We ran GGA-PBEsol on TiMoCSi (R3m) (+2.4% shear strain between [11-20] and [1-100]) and found that its density of states within about 0.2 eV of the Fermi level is 0.776 states/eV per atom, its mean Fermi velocity is 3.543 10⁵ m/s, its energy relative to the unstrained cell is 1.554 meV/atom and its shear stress is 1.660 GPa.

When HfTaSi8C10 (Cm) is calculated with GFN1-xTB (tight binding) (remark: without LO-TO splitting), the top optical phonon is 775 cm-1.

We ran GGA-PBE on ZnTe (F-43m) and found that its shear modulus (Hill average) is 22.16 GPa, its Young's modulus (Hill average) is 56.84 GPa, its elastic constant C11 is 63.19 GPa, its elastic constant C12 is 33.78 GPa and its elastic constant C44 is 29.17 GPa. In experiments on it, the shear modulus is 23.4 GPa, the Young's modulus is 60 GPa (polycrystal, 298 K), the C11 is 72.2 GPa (cubic), the C12 is 40.9 GPa (cubic) and the C44 is 30.8 GPa (cubic).

When tetragonal WSi2 (I4/mmm) (-1.2% biaxial strain in the (001) plane) is calculated with GGA-PBEsol, the density of states within about 0.2 eV of the Fermi level is 0.088 states/eV per atom, the energy relative to the unstrained cell is 6.644 meV/atom and the mean in-plane stress, positive in tension is -6.706 GPa.

When rhombohedral zinc silicon nitride (No. 160) is calculated with HSE06, the computed band gap is 1.97 eV.

When Pb5SeTe4 (R-3m) (-1.5% uniaxial strain along [11-20]) is calculated with LAK (remark: doubtful), the hole mass (harmonic mean over directions) is 0.119 m_e.

When tetragonal TiZrSr<sub>2</sub>O<sub>6</sub> (No. 99) is calculated with r2SCAN+rVV10, the energy relative to the P4/mmm structure is -2.13 meV/atom.

When a sheet of gallium antimonide is calculated with GGA-PBEsol, the lowest optical phonon at the zone centre (negative if imaginary) is 48.36 cm⁻¹.

When tetragonal cobalt(II) oxide (No. 119) (+1.2% shear deformation between [110] and [001]) is calculated with PBEsol+U, the largest spin moment on one atom is 2.548 μB. Experiment gives unstrained CoO (NaCl type) an ordered moment of 3.8 μB (for Co, low temperature, type 2 structure, moment 11.5 deg from [001], neutron diffraction).

We ran PBE+D3(BJ) on hexagonal Cu<sub>2</sub>AsCl (No. 187) (pressurized to 8 GPa) and found that its computed band gap is 0.00 eV.

When hexagonal magnesium sulfide (No. 186) is calculated with GGA-PBE, the hole mass (harmonic mean over directions) is 0.774 m_e.

When orthorhombic Al<sub>6</sub>Ru<sub>3</sub>Ti (No. 38) (pressurized to 5 GPa) is calculated with SevenNet-l3i5 (machine-learned potential), the volume is 13.9 Å³/atom.

We ran HSE06@PBE on a sheet of tungsten disulfide and found that its computed band gap is 2.48 eV.

When orthorhombic AlGa<sub>6</sub>Sb<sub>7</sub> (No. 44) is calculated with LAK, the hole mass (harmonic mean over directions) is 0.057 m_e.

When monoclinic Pd<sub>5</sub>Fe<sub>4</sub>Mn (No. 10) (fixed MnFe<sub>4</sub>Ni<sub>5</sub> cell) is calculated with GGA-PBE, the computed band gap is 0.00 eV.

We ran PBE+D3(BJ) on orthorhombic Mo<sub>2</sub>S<sub>3</sub>Se (No. 25) ((010) plane strained biaxially by +2.4%) and found that its mean electron mass is 0.60 m_e.

When aluminum is calculated with revPBE+D3(BJ), the bulk modulus is 95 GPa. In the lab, it shows a bulk modulus of 75.9 GPa (single crystal, from literature single-crystal elastic constants).

When tetragonal Sn<sub>2</sub>Ba<sub>3</sub> (No. 96) (-1.5% uniaxial deformation along [001], cell otherwise fixed) is calculated with GLLB-SC, the computed band gap is 1.12 eV.

When trigonal AlGaInAs<sub>3</sub> (No. 156) is calculated with rSCAN, the computed band gap is 0.58 eV.

We ran LDA on monoclinic Ti<sub>2</sub>LiNaO<sub>4</sub> (No. 12) ((001) plane strained biaxially by +2%, remaining dimensions unchanged) and found that its density of states within about 0.2 eV of the Fermi level is 0.474 states/eV per atom.

When cubic PdNi<sub>3</sub> (No. 225) is calculated with GGA-PBE, the net moment is 0.54 μB/atom. In the lab, Ni0.75Pd0.25 (alloy, Fm-3m) shows a saturation moment per atom of 0.59 μB.

We ran GGA-PBEsol on tetragonal GaAgCs<sub>2</sub>Cl<sub>6</sub> (No. 123) (pressurized to 2 GPa) and found that its density of states within about 0.2 eV of the Fermi level is 0.106 states/eV per atom.

We ran GGA-PBEsol on Mg2Zn3O5 (Imm2) (+0.5% biaxial strain in the (001) plane) and found that its computed smallest direct gap is 1.365 eV. In the lab, Zn0.6Mg0.4O (alloy, wurtzite, P63mc) shows an optical gap of 4.35 eV (film, 298 K, approximate, excitonic absorption edge, barrier layers, optical transmittance).

We ran PBE+D3(BJ) on hexagonal ReSnS<sub>4</sub> (No. 187) and found that its volume is 19.6 Å³/atom.